ScIn4N5 (space group Cm) / r2SCAN+D3(BJ) / computed widest gap near the Fermi level: 0.834 eV / computed gap between filled and empty levels: 0.834 eV
tetragonal STO, point defect Sc_Sr, 1 in 8 / r²SCAN / computed widest gap near the Fermi level: 2.667 eV / computed gap between filled and empty levels: 0.000 eV [experimental value: SrTiO3 (perovskite, I4/mcm): band gap 3.25 eV (single crystal, 8 K, time-gated photoluminescence)]
Ta2RuNiSi2 (space group R3m), neutral Ta vacancy (next to 1 Ni and 3 Ru), 24-atom cell / DD-RSH-CAM (remark: doubtful) / computed widest gap near the Fermi level: 0.532 eV
alpha-PbO2-type tin dioxide (space group Pbcn, #60), point defect Cu_Sn, 1 in 16 / HSE / computed widest gap near the Fermi level: 1.154 eV / computed gap between filled and empty levels: 1.154 eV / net spin moment of the cell: 1 μB / largest spin moment on one atom: 0.571 μB [experimental value: SnO2 (Pbcn): band gap 3.74 eV (film, optical transmission)]